Relaxed structures from a DFT study of Se on O's site in ZrSiO4 (I41/amd)

They can include metastable forms and reference structures, such as a clean host or a free molecule. Learned potentials proposed many of the starting structures, and made any amorphous part.

A periodic cell (O167SeSi42Zr42, charge +6), relaxed in r2SCAN:
252
Lattice="-13.2452 0 5.988 -6.6226 -13.2452 0 3.3113 3.3113 14.9701" pbc="T T T"
O -4.567 -8.237 0.37
Si -3.306 -4.983 0.728
O -6.446 -10.44 1.091
O -9.581 -12.813 1.725
O -3.328 -6.189 1.825
O -3.277 -3.772 1.826
Se -7.82 -12.776 2.026
Si -5.339 -10.344 2.239
Si -6.612 -4.955 2.242
Zr -3.477 -1.803 2.27
O -7.84 -8.283 2.597
O -5.433 -8.739 2.735
O -5.441 -1.656 2.67
O -1.244 -1.209 2.758
O -7.938 -11.757 3.314
O -12.037 -11.648 3.307
O -7.832 -4.977 3.309
O -5.382 -4.942 3.302
O -5.357 -11.461 3.373
Zr -9.93 -4.95 3.73
Si -6.746 -8.342 3.772
Zr -3.315 -4.99 3.782
Si -6.671 -1.657 3.752
Zr -10.1 -11.489 3.902
O -3.353 -7.11 4.128
O -9.931 -7.046 4.147
O -3.271 -2.849 4.145
O -3.388 -0.41 4.11
O -9.913 -9.466 4.191
O -9.913 -2.873 4.156
O -6.555 -7.089 4.74
O -6.795 -9.563 4.818
O -13.238 -9.55 4.809
O -13.263 -7.125 4.81
O -6.626 -2.88 4.807
O -6.642 -0.435 4.815
O 0.145 -0.372 4.832
Zr -13.242 -5.083 5.19
Zr -6.632 -4.965 5.222
Si -9.871 -1.654 5.214
Si -3.301 -1.61 5.225
Zr -13.297 -11.617 5.279
Si -9.92 -8.229 5.254
Zr -6.57 -11.582 5.357
O -17.848 -11.804 5.649
O -8.725 -4.98 5.647
O -4.53 -4.963 5.638
O -2.102 -4.973 5.636
O -11.173 -11.554 5.717
O -8.727 -11.596 5.658
O -15.379 -11.538 5.706
O -11.175 -4.967 5.663
O -4.552 -8.368 6.255
O -15.365 -8.336 6.329
O -11.146 -8.276 6.307
O -8.698 -8.231 6.311
O -11.11 -1.656 6.28
O -8.689 -1.653 6.323
O -4.516 -1.643 6.293
O -2.062 -1.59 6.267
Zr -13.115 -1.933 6.597
Si -16.618 -11.729 6.69
Zr -13.204 -8.329 6.718
Si -9.942 -4.982 6.723
Si -3.315 -4.965 6.722
Zr -6.589 -1.676 6.741
Si -9.916 -11.584 6.776
Zr -6.621 -8.271 6.758
O -13.249 -6.248 7.14
O -6.624 -6.193 7.121
O -6.632 -3.757 7.136
O -13.258 -10.391 7.169
O -6.595 -10.384 7.183
O -13.295 -3.813 7.188
O -6.639 0.426 7.164
O 0.012 0.442 7.187
O -16.986 -10.4 7.697
O -9.905 -10.359 7.822
O -9.943 -6.192 7.805
O -3.327 -6.195 7.772
O -9.956 -3.75 7.787
O -3.306 -3.736 7.781
O -3.303 0.436 7.82
O -9.917 0.425 7.859
Si -13.23 -11.607 8.245
Zr -9.92 -8.277 8.247
Zr -3.308 -8.283 8.199
Zr -16.416 -8.179 8.221
Si -13.256 -5.069 8.244
Si -6.632 -4.977 8.209
Zr -9.863 -1.712 8.236
Zr -3.303 -1.651 8.238
Si 0.019 1.651 8.279
O -12.085 -1.583 8.545
O -14.436 -8.302 8.648
O -12.014 -8.308 8.645
O -7.831 -8.29 8.647
O -5.401 -8.282 8.635
O -5.396 -1.654 8.645
O -7.832 -1.664 8.665
O -1.21 -1.655 8.659
O -14.479 -11.569 9.288
O -12.018 -11.604 9.315
O -14.488 -5.04 9.291
O -12.035 -5.001 9.296
O -7.854 -4.975 9.281
O -5.415 -4.974 9.277
O 1.237 1.646 9.342
O -1.205 1.653 9.333
Si -13.208 -8.306 9.736
Si -6.613 -8.288 9.716
Zr -9.935 -5.003 9.724
Zr -3.325 -4.951 9.687
Si -6.602 -1.656 9.734
Si 0.002 -1.655 9.747
Zr -3.289 1.656 9.745
Si -13.118 -1.584 9.783
Zr -16.449 -11.712 9.872
O -16.501 -9.545 10.08
O -3.329 -7.041 10.113
O -9.97 -2.901 10.129
O -3.315 -2.864 10.142
O -9.927 -9.506 10.161
O -9.937 -7.075 10.154
O -9.964 -0.497 10.177
O -3.298 -0.427 10.152
O -13.303 -2.862 10.702
O -13.239 -9.521 10.802
O -6.615 -9.501 10.805
O -13.242 -7.076 10.79
O -6.626 -7.07 10.789
O -6.614 -2.877 10.797
O -6.628 -0.431 10.797
O 0.01 -0.439 10.829
Si -16.561 -8.345 11.194
Si -9.944 -8.29 11.231
Si -3.331 -8.261 11.16
Zr -13.242 -4.996 11.217
Zr -6.64 -4.962 11.192
Si -3.309 -1.648 11.22
Si -9.943 -1.726 11.252
Zr -6.563 1.644 11.252
Zr 0.021 1.642 11.252
O -11.163 -4.973 11.64
O -8.724 -4.981 11.637
O -4.556 -4.948 11.612
O -2.103 -4.931 11.62
O -17.737 -11.606 11.693
O -15.311 -11.649 11.685
O -4.499 1.662 11.66
O -2.053 1.672 11.677
O 2.106 1.701 11.693
O -15.348 -8.304 12.265
O -11.159 -8.289 12.305
O -8.721 -8.289 12.306
O -4.526 -8.265 12.278
O -11.172 -1.712 12.306
O -8.719 -1.693 12.302
O -4.527 -1.635 12.296
O -2.093 -1.647 12.305
Zr -6.662 -8.287 12.649
Zr -13.254 -8.287 12.717
Si -9.942 -4.98 12.714
Si -3.334 -4.905 12.655
Zr -6.622 -1.665 12.719
Zr -0.001 -1.666 12.726
Si -3.28 1.677 12.729
Zr -13.241 -1.669 12.775
Si -9.9 1.626 12.78
O -13.246 -10.38 13.148
O -13.256 -6.188 13.124
O -13.261 -3.751 13.112
O -6.644 -3.766 13.129
O -6.549 -10.339 13.206
O -6.637 -6.229 13.152
O -6.604 0.426 13.151
O 0.055 0.444 13.198
O -3.319 -6.125 13.742
O -16.526 -10.386 13.816
O -9.916 -10.361 13.813
O -9.937 -6.2 13.79
O -9.939 -3.767 13.794
O -3.357 -3.715 13.769
O -9.926 0.406 13.831
O -3.291 0.461 13.806
Zr -3.268 -8.165 14.036
Zr -9.969 -8.273 14.22
Si -13.26 -4.969 14.2
Si -6.675 -4.982 14.189
Zr -9.925 -1.682 14.239
Zr -3.314 -1.603 14.195
Si -6.63 1.647 14.22
Si 0.065 1.671 14.256
O -14.473 -8.273 14.625
O -12.032 -8.278 14.639
O -7.834 -1.662 14.638
O -5.385 -1.667 14.648
O -7.809 -8.308 14.655
O -12.027 -1.659 14.658
O -1.22 -1.649 14.65
O -5.261 -8.198 14.76
O -14.476 -4.963 15.273
O -12.044 -4.965 15.278
O -7.861 -4.989 15.297
O -5.442 -5.009 15.261
O -7.839 1.642 15.304
O -5.406 1.656 15.29
O -1.169 1.683 15.336
O 1.292 1.654 15.373
Si -6.6 -8.107 15.648
Zr -3.412 -4.867 15.588
Si -13.259 -8.273 15.701
Zr -9.971 -4.975 15.7
Si -6.617 -1.647 15.706
Zr -9.921 1.647 15.74
Zr -3.354 1.66 15.696
O -16.566 -9.494 16.116
O -9.939 -9.51 16.149
O -9.935 -7.072 16.145
O -9.937 -2.893 16.138
O -3.303 -0.435 16.131
O -3.265 -2.899 16.168
O -9.923 -0.439 16.176
O -13.25 -9.489 16.781
O -13.25 -7.061 16.786
O -13.25 -2.875 16.806
O -6.61 -2.877 16.774
O -6.626 -0.439 16.791
O -6.669 -7.079 16.862
Si -9.965 -8.289 17.21
Zr -13.266 -4.961 17.198
Zr -6.68 -4.912 17.206
Si -9.931 -1.678 17.215
Zr -6.625 1.654 17.2
O -11.18 -5.013 17.638
O -8.727 -4.998 17.642
O -4.545 1.653 17.625
O -8.697 1.734 17.676
O -15.352 -8.247 18.236
O -11.162 -8.277 18.307
O -11.145 -1.695 18.3
O -8.711 -1.713 18.29
Zr -13.235 -8.285 18.654
Si -9.959 -5.026 18.697
Si -9.918 1.709 18.731
O -6.561 2.888 19.131
O -13.334 -6.224 19.172
O -13.257 -3.765 19.152
O -9.876 0.406 19.742
O -9.939 2.876 19.91
Si -13.291 -4.984 20.22
O -12.008 -1.684 20.643

A periodic cell (O167SeSi42Zr42, charge +5, atomic moments summing to 0.8 μB), relaxed in r2SCAN:
252
Lattice="-13.2452 0 5.988 -6.6226 -13.2452 0 3.3113 3.3113 14.9701" pbc="T T T"
O -4.571 -8.239 0.376
Si -3.303 -4.945 0.738
O -6.462 -10.46 1.126
O -9.877 -12.802 1.808
O -3.324 -6.166 1.825
O -3.27 -3.736 1.828
Se -7.473 -12.702 2.095
Si -5.322 -10.325 2.246
Si -6.61 -4.953 2.245
Zr -3.437 -1.693 2.26
O -7.83 -8.276 2.601
O -5.427 -8.724 2.734
O -5.429 -1.66 2.674
O -1.169 -1.199 2.721
O -12.067 -11.611 3.323
O -7.829 -4.981 3.312
O -5.382 -4.938 3.304
O -7.892 -11.735 3.383
Zr -9.927 -4.971 3.734
Zr -10.078 -11.548 3.809
Si -6.741 -8.336 3.779
Zr -3.311 -4.952 3.77
Si -6.656 -1.659 3.751
O -3.35 -7.094 4.131
O -3.237 -2.837 4.137
O -9.909 -9.495 4.175
O -9.928 -7.068 4.152
O -9.914 -2.885 4.163
O -3.36 -0.417 4.15
O -6.551 -7.083 4.745
O -6.778 -9.552 4.831
O -13.257 -9.545 4.818
O -13.259 -7.123 4.812
O -6.625 -2.882 4.811
O -6.634 -0.44 4.819
O 0.176 -0.389 4.832
Si -9.918 -8.268 5.245
Zr -13.243 -5.08 5.197
Zr -6.627 -4.965 5.225
Si -9.882 -1.664 5.221
Si -3.286 -1.627 5.24
Zr -13.284 -11.618 5.271
Zr -6.588 -11.587 5.355
O -8.72 -4.992 5.649
O -2.099 -4.969 5.64
O -4.527 -4.948 5.639
O -17.868 -11.799 5.658
O -15.387 -11.553 5.71
O -11.173 -11.576 5.686
O -8.72 -11.602 5.656
O -11.172 -4.978 5.667
O -4.547 -8.362 6.259
O -15.366 -8.326 6.335
O -11.144 -8.296 6.303
O -8.697 -8.252 6.31
O -11.121 -1.66 6.287
O -8.694 -1.658 6.325
O -4.51 -1.669 6.299
O -2.054 -1.604 6.291
Zr -13.136 -1.93 6.625
Si -16.63 -11.733 6.691
Si -9.927 -11.593 6.749
Zr -13.202 -8.334 6.717
Si -9.938 -4.994 6.725
Si -3.313 -4.964 6.724
Zr -6.587 -1.676 6.741
Zr -6.62 -8.277 6.764
O -13.245 -6.253 7.144
O -6.619 -6.196 7.126
O -6.633 -3.759 7.142
O -13.256 -10.394 7.17
O -6.595 -10.388 7.188
O -13.295 -3.822 7.186
O -6.636 0.421 7.166
O 0.015 0.435 7.19
O -16.98 -10.392 7.693
O -9.916 -10.372 7.81
O -9.941 -6.205 7.804
O -3.328 -6.197 7.772
O -9.944 -3.762 7.789
O -3.301 -3.742 7.791
O -3.31 0.432 7.81
O -9.937 0.424 7.866
Si -13.231 -11.612 8.245
Zr -9.916 -8.291 8.241
Zr -3.308 -8.286 8.201
Zr -16.413 -8.156 8.226
Si -13.251 -5.073 8.246
Si -6.629 -4.981 8.214
Zr -9.863 -1.721 8.236
Zr -3.298 -1.653 8.24
Si 0.021 1.645 8.28
O -12.011 -8.313 8.647
O -5.4 -8.287 8.643
O -12.039 -1.685 8.577
O -5.392 -1.657 8.649
O -14.432 -8.3 8.651
O -7.829 -8.294 8.654
O -7.826 -1.666 8.666
O -1.205 -1.66 8.667
O -14.48 -11.573 9.289
O -12.02 -11.608 9.316
O -14.48 -5.043 9.295
O -12.03 -5.002 9.297
O -7.851 -4.983 9.285
O -5.411 -4.976 9.281
O -1.204 1.648 9.331
O 1.24 1.643 9.345
O -18.575 -11.422 9.388
Si -13.205 -8.309 9.739
Si -6.612 -8.292 9.729
Zr -9.931 -5.01 9.726
Zr -3.324 -4.956 9.692
Si -6.598 -1.66 9.737
Zr -3.289 1.651 9.734
Si 0.008 -1.659 9.753
Si -13.107 -1.608 9.784
Zr -16.447 -11.711 9.884
O -16.494 -9.534 10.082
O -3.325 -7.046 10.114
O -9.944 -2.91 10.138
O -3.31 -2.869 10.148
O -9.927 -9.513 10.156
O -9.938 -7.081 10.154
O -9.955 -0.501 10.182
O -3.296 -0.432 10.153
O -13.31 -2.871 10.726
O -13.239 -9.526 10.803
O -6.613 -9.505 10.814
O -13.237 -7.079 10.793
O -6.625 -7.071 10.797
O -6.61 -2.88 10.801
O -6.625 -0.434 10.8
O 0.015 -0.443 10.832
Si -16.557 -8.333 11.195
Si -9.943 -8.298 11.23
Si -3.33 -8.265 11.164
Zr -13.243 -4.998 11.222
Zr -6.638 -4.971 11.202
Si -3.305 -1.65 11.223
Si -9.932 -1.731 11.255
Zr -6.56 1.64 11.255
Zr 0.019 1.647 11.259
O -11.163 -4.974 11.642
O -8.725 -4.987 11.64
O -4.552 -4.954 11.619
O -2.102 -4.944 11.63
O -17.734 -11.611 11.701
O -15.308 -11.65 11.694
O -4.501 1.66 11.658
O -2.058 1.664 11.671
O 2.109 1.696 11.699
O -15.344 -8.3 12.268
O -11.16 -8.296 12.304
O -8.721 -8.294 12.303
O -4.531 -8.266 12.273
O -11.16 -1.723 12.311
O -8.711 -1.691 12.309
O -4.524 -1.637 12.299
O -2.09 -1.649 12.307
Zr -13.249 -8.293 12.724
Zr -6.662 -8.286 12.695
Si -9.943 -4.983 12.716
Si -3.333 -4.916 12.667
Zr -6.617 -1.67 12.725
Zr 0.001 -1.665 12.732
Si -3.281 1.674 12.728
Zr -13.232 -1.675 12.777
Si -9.9 1.624 12.787
O -13.257 -6.193 13.13
O -6.634 -6.213 13.14
O -13.255 -3.757 13.122
O -6.646 -3.763 13.136
O -13.244 -10.386 13.153
O -6.571 -10.355 13.198
O -6.599 0.422 13.157
O 0.054 0.437 13.191
O -16.523 -10.388 13.822
O -9.918 -10.365 13.812
O -9.944 -6.202 13.792
O -3.327 -6.134 13.76
O -9.937 -3.77 13.797
O -3.352 -3.719 13.773
O -9.922 0.403 13.838
O -3.296 0.456 13.803
Zr -3.316 -8.186 14.045
Zr -9.952 -8.278 14.223
Si -13.259 -4.975 14.207
Si -6.675 -4.983 14.194
Zr -9.919 -1.686 14.243
Zr -3.308 -1.603 14.2
Si -6.624 1.642 14.228
Si 0.055 1.661 14.257
O -14.472 -8.279 14.63
O -12.033 -8.284 14.643
O -7.826 -8.271 14.643
O -7.83 -1.667 14.646
O -5.326 -8.257 14.708
O -12.021 -1.664 14.662
O -5.382 -1.676 14.653
O -1.217 -1.638 14.655
O -14.476 -4.97 15.28
O -12.044 -4.971 15.285
O -7.863 -4.988 15.298
O -5.438 -4.993 15.259
O -7.836 1.635 15.311
O -5.401 1.652 15.298
O -1.185 1.657 15.321
O 1.279 1.653 15.365
Zr -3.419 -4.862 15.597
Si -13.258 -8.28 15.707
Si -6.622 -8.23 15.702
Zr -9.967 -4.983 15.704
Si -6.612 -1.662 15.715
Zr -9.92 1.643 15.749
Zr -3.336 1.661 15.704
O -16.563 -9.499 16.121
O -9.955 -7.072 16.147
O -9.935 -2.898 16.143
O -3.309 -0.437 16.132
O -9.941 -9.51 16.153
O -3.258 -2.898 16.171
O -9.922 -0.444 16.18
O -13.258 -9.497 16.788
O -13.257 -7.067 16.793
O -6.623 -7.066 16.825
O -13.247 -2.881 16.81
O -6.608 -2.889 16.782
O -6.621 -0.45 16.797
Si -9.978 -8.288 17.214
Zr -13.265 -4.968 17.206
Zr -6.676 -4.95 17.209
Si -9.929 -1.683 17.219
Zr -6.619 1.644 17.208
O -11.183 -5.011 17.643
O -8.731 -5.007 17.644
O -4.539 1.649 17.633
O -8.697 1.72 17.684
O -15.363 -8.255 18.25
O -11.18 -8.288 18.308
O -11.143 -1.699 18.303
O -8.71 -1.714 18.295
Zr -13.248 -8.293 18.667
Si -9.96 -5.026 18.701
Si -9.918 1.7 18.742
O -6.571 2.878 19.137
O -13.332 -6.225 19.181
O -13.26 -3.766 19.159
O -9.884 0.403 19.759
O -9.939 2.869 19.916
Si -13.293 -4.984 20.227
O -12.008 -1.675 20.645

A periodic cell (O63SeSi16Zr16, charge +2), relaxed in r2SCAN with forces of up to 0.21 eV/Å left:
96
Lattice="6.6226 -6.6226 5.988 6.6226 6.6226 5.988 -6.6226 -6.6226 5.988" pbc="T T T"
Se 0.911 0.348 1.372
O -1.2 -1.607 2.621
O 1.215 -1.844 2.695
Si -0.016 -1.674 3.745
Zr 3.367 1.665 3.812
O 3.349 -2.904 4.179
O 3.24 -0.455 4.161
O -0.089 -2.877 4.829
O 0.046 -0.409 4.768
Si 3.289 -1.67 5.241
Zr -0.001 -4.949 5.258
O -2.221 -4.946 5.59
O 2.074 -4.959 5.674
O 4.516 -5.033 5.67
O 2.121 1.623 5.696
O 4.567 1.621 5.669
O -4.76 -5.242 6.099
O 2.074 -1.704 6.316
O 4.52 -1.638 6.3
Zr 6.557 4.703 6.64
Si 3.289 -4.986 6.747
Zr -0.016 -1.646 6.733
Zr 6.602 -1.61 6.722
Si 3.347 1.629 6.735
Si -3.219 -5.005 6.831
O 6.479 -3.671 7.12
O 6.621 2.769 7.132
O -0.038 -6.166 7.151
O -0.035 -3.743 7.163
O 6.659 0.397 7.169
O 3.316 -6.202 7.816
O -3.294 -3.76 7.833
O 3.33 -3.768 7.809
O 3.341 0.418 7.815
O 3.361 2.856 7.801
O -3.059 -6.211 7.878
Zr -3.286 -8.352 8.243
Zr 3.292 -8.281 8.238
Si 0.002 -4.959 8.236
Zr 3.294 -1.691 8.231
Si 6.647 1.593 8.246
Si 6.659 -4.545 8.433
O 1.22 -8.256 8.645
O -1.233 -1.626 8.641
O -1.217 -8.309 8.657
O 1.211 -1.658 8.66
O 7.816 -1.693 8.684
O 5.384 -1.631 8.67
O -1.19 -4.957 9.336
O 1.239 -4.989 9.287
O 5.416 -4.921 9.343
O 5.417 1.631 9.292
O 7.842 1.657 9.324
O 7.87 -4.519 9.492
Zr 3.37 1.619 9.638
Si 0.007 -8.283 9.71
Zr 3.312 -4.99 9.746
Si -0.019 -1.644 9.712
Zr 9.901 1.632 9.718
Si 6.592 -1.619 9.756
O 3.336 -2.894 10.132
O 3.252 -9.555 10.169
O 3.312 -7.096 10.153
O 9.995 -2.872 10.166
O 3.26 -0.437 10.185
O 9.903 -0.435 10.158
O -0.031 -2.914 10.747
O 0.016 -9.507 10.774
O -0.003 -7.075 10.791
O -0.039 -0.448 10.82
O 6.614 -0.388 10.808
O 6.523 -2.819 10.86
Zr -0.144 -11.533 11.121
Si 3.293 -8.315 11.23
Zr 0.033 -5.024 11.188
Si 3.308 -1.694 11.224
Si 9.916 -1.654 11.226
Zr 6.639 -4.936 11.307
O 2.101 -4.983 11.642
O 4.545 -5.001 11.669
O 2.071 -8.323 12.305
O 4.515 -8.287 12.298
O 2.084 -1.802 12.285
O 4.514 -1.658 12.311
O 8.703 -1.666 12.3
O 11.138 -1.653 12.3
Si 3.318 -4.998 12.723
Zr 6.601 -1.636 12.721
O 6.666 -6.188 13.167
O 6.67 -3.744 13.179
O 3.274 -6.209 13.801
O 3.328 -3.79 13.808
Zr 3.299 -8.278 14.23
Si 6.663 -4.973 14.234
O 5.403 -4.974 15.269
O 7.855 -4.971 15.359

A periodic cell (O167SeSi42Zr42, charge +6), relaxed in r2SCAN:
252
Lattice="-13.2452 0 5.988 -6.6226 -13.2452 0 3.3113 3.3113 14.9701" pbc="T T T"
O -4.539 -8.216 0.314
Si -3.308 -4.861 0.71
O -6.327 -10.271 1.679
O -3.304 -6.097 1.784
O -3.297 -3.692 1.826
O -9.991 -12.792 1.904
Se -6.842 -11.908 2.037
Si -6.614 -4.915 2.246
Zr -3.343 -1.63 2.263
O -7.846 -8.126 2.597
O -1.183 -1.541 2.634
O -5.361 -8.285 2.66
O -5.409 -1.624 2.685
Si -5.122 -9.976 3.036
O -7.873 -11.699 3.31
O -7.828 -4.961 3.319
O -5.394 -4.977 3.317
O -12.083 -11.579 3.364
Si -6.712 -8.138 3.704
Zr -9.937 -4.948 3.738
Si -6.636 -1.623 3.749
Zr -10.076 -11.58 3.789
Zr -3.309 -4.914 3.77
O -3.316 -7.12 4.103
O -9.904 -9.49 4.162
O -9.926 -7.051 4.161
O -3.294 -2.852 4.165
O -9.94 -2.847 4.169
O -3.312 -0.418 4.198
O -6.366 -9.642 4.317
O -13.252 -9.517 4.817
O -13.248 -7.092 4.804
O -6.624 -2.851 4.814
O -6.653 -0.41 4.834
O 0.027 -0.439 4.822
O -6.645 -7.083 4.868
Si -9.908 -8.271 5.23
Zr -13.243 -5.029 5.197
Zr -6.633 -4.901 5.245
Si -9.939 -1.631 5.241
Zr -13.297 -11.589 5.29
Si -3.306 -1.645 5.26
Zr -6.625 -11.698 5.354
O -8.716 -11.567 5.638
O -4.537 -4.974 5.649
O -2.105 -4.968 5.639
O -11.176 -11.578 5.688
O -15.452 -11.449 5.745
O -11.166 -4.988 5.66
O -8.716 -4.967 5.654
O -17.956 -11.68 5.796
O -15.343 -8.285 6.277
O -11.12 -8.282 6.309
O -8.653 -8.329 6.26
O -4.608 -8.277 6.286
O -4.532 -1.654 6.32
O -2.078 -1.657 6.316
O -11.167 -1.631 6.32
O -8.729 -1.649 6.328
Si -9.931 -11.587 6.742
Zr -13.187 -8.306 6.696
Si -9.939 -4.996 6.722
Si -3.315 -4.973 6.727
Zr -13.242 -1.875 6.739
Zr -6.616 -1.642 6.747
Si -16.672 -11.582 6.79
Zr -6.642 -8.185 6.838
O -6.599 -10.361 7.094
O -13.282 -6.247 7.15
O -13.235 -10.368 7.17
O -6.631 -6.149 7.177
O -13.243 -3.823 7.171
O -6.63 -3.724 7.151
O -6.659 0.45 7.174
O 0.004 0.447 7.179
O -9.921 -10.366 7.805
O -9.913 -6.218 7.791
O -3.309 -6.214 7.768
O -9.962 -3.773 7.793
O -3.317 -3.759 7.804
O -3.286 0.434 7.798
O -16.98 -10.312 7.885
O -9.913 0.466 7.869
Zr -16.404 -8.048 8.1
Si -13.211 -11.583 8.246
Si -6.602 -11.552 8.239
Zr -9.95 -8.298 8.242
Zr -3.317 -8.295 8.194
Si -13.252 -5.057 8.245
Si -6.631 -4.921 8.246
Zr -9.906 -1.736 8.212
Zr -3.311 -1.659 8.238
O -12.037 -8.288 8.639
O -7.853 -8.267 8.647
O -12.033 -1.598 8.624
O -14.477 -8.36 8.663
O -5.417 -8.265 8.655
O -7.85 -1.656 8.668
O -1.215 -1.66 8.655
O -5.41 -1.632 8.658
O -18.592 -11.647 9.35
O -12.006 -11.607 9.318
O -14.456 -11.532 9.302
O -14.482 -5.011 9.294
O -12.032 -5.028 9.3
O -7.854 -4.936 9.307
O -5.409 -4.943 9.307
O -1.203 1.696 9.294
O 1.239 1.685 9.305
Si -13.235 -8.31 9.729
Si -6.639 -8.268 9.719
Zr -9.935 -5.019 9.729
Zr -3.319 -4.951 9.711
Si -13.233 -1.66 9.732
Si -6.621 -1.644 9.738
Si 0.002 -1.649 9.731
Zr -3.278 1.646 9.726
Zr -16.371 -11.857 9.868
O -16.974 -9.594 10.092
O -3.355 -7.05 10.107
O -9.962 -2.946 10.142
O -3.297 -0.43 10.147
O -9.952 -9.511 10.153
O -9.955 -7.086 10.152
O -3.32 -2.874 10.156
O -9.919 -0.557 10.184
O -13.226 -9.527 10.796
O -6.652 -9.49 10.78
O -13.278 -7.087 10.788
O -6.663 -7.046 10.776
O -13.255 -2.893 10.768
O -6.612 -2.861 10.813
O -6.654 -0.419 10.805
O 0.011 -0.425 10.803
Si -3.362 -8.273 11.141
Si -16.666 -8.311 11.184
Si -9.99 -8.298 11.226
Zr -13.245 -4.994 11.223
Zr -6.629 -4.938 11.222
Si -3.312 -1.647 11.221
Zr 0.028 1.651 11.231
Si -9.94 -1.786 11.265
Zr -6.534 1.645 11.274
O -4.54 -4.995 11.65
O -17.748 -11.677 11.667
O -15.311 -11.631 11.682
O -11.161 -5.004 11.653
O -8.714 -5.002 11.656
O -2.1 -4.981 11.652
O -4.488 1.667 11.663
O -2.052 1.688 11.654
O 2.11 1.689 11.682
O -15.404 -8.426 12.185
O -11.189 -8.29 12.312
O -8.767 -8.284 12.312
O -4.552 -8.27 12.289
O -11.168 -1.711 12.309
O -8.715 -1.724 12.314
O -4.53 -1.625 12.298
O -2.094 -1.641 12.297
Zr -6.745 -8.271 12.597
Zr -13.275 -8.297 12.698
Si -9.938 -4.994 12.723
Si -3.323 -4.956 12.705
Zr -6.62 -1.661 12.739
Zr 0 -1.632 12.709
Si -3.265 1.691 12.729
Zr -13.248 -1.708 12.76
Si -9.919 1.618 12.766
O -13.282 -6.212 13.131
O -6.569 -6.226 13.142
O -13.256 -3.774 13.132
O -6.625 -3.768 13.147
O -13.238 -10.378 13.152
O -6.54 -10.312 13.157
O -6.596 0.433 13.162
O 0.017 0.477 13.154
O -16.566 -10.385 13.791
O -9.895 -10.337 13.805
O -9.921 -6.214 13.8
O -3.309 -6.166 13.84
O -9.943 -3.776 13.799
O -3.341 -3.726 13.777
O -9.913 0.405 13.826
O -3.283 0.476 13.803
Zr -3.239 -8.26 13.942
Zr -9.97 -8.273 14.248
Si -13.261 -4.994 14.208
Si -6.639 -4.997 14.204
Zr -9.927 -1.685 14.238
Zr -3.312 -1.578 14.186
Si -6.611 1.653 14.236
Si 0.025 1.702 14.225
O -14.481 -8.287 14.609
O -12.029 -8.278 14.636
O -7.515 -8.261 14.598
O -12.026 -1.66 14.645
O -7.833 -1.651 14.646
O -1.221 -1.603 14.63
O -5.385 -1.657 14.654
O -14.476 -4.974 15.287
O -12.038 -4.987 15.277
O -7.843 -4.987 15.292
O -5.405 -5.011 15.276
O -7.835 1.659 15.308
O -5.389 1.672 15.302
O -1.195 1.703 15.302
O 1.248 1.702 15.31
O -4.86 -8.327 15.386
Zr -3.372 -4.796 15.625
Si -13.262 -8.278 15.693
Zr -9.954 -4.966 15.702
Si -6.615 -1.641 15.717
Zr -9.917 1.633 15.739
Zr -3.304 1.681 15.723
Si -6.498 -8.265 15.834
O -16.599 -9.502 16.102
O -9.912 -9.474 16.144
O -9.912 -7.063 16.14
O -9.933 -2.887 16.139
O -3.268 -2.834 16.135
O -3.302 -0.4 16.143
O -9.931 -0.44 16.164
O -13.25 -9.486 16.783
O -13.257 -7.062 16.774
O -13.251 -2.868 16.789
O -6.619 -2.866 16.786
O -6.617 -0.427 16.798
O -6.623 -7.035 16.864
Si -9.954 -8.266 17.224
Zr -13.26 -4.951 17.186
Zr -6.688 -4.929 17.214
Si -9.932 -1.67 17.215
Zr -6.615 1.66 17.216
O -11.178 -5.005 17.634
O -8.734 -4.979 17.635
O -4.537 1.695 17.646
O -8.705 1.713 17.681
O -15.353 -8.271 18.193
O -11.18 -8.268 18.301
O -11.149 -1.68 18.29
O -8.713 -1.678 18.289
Zr -13.211 -8.267 18.651
Si -9.958 -4.995 18.697
Si -9.925 1.673 18.75
O -13.324 -6.208 19.14
O -13.243 -3.738 19.115
O -6.626 2.931 19.17
O -9.923 0.419 19.793
O -9.936 2.88 19.89
Si -13.273 -4.958 20.168
O -12.014 -1.609 20.621
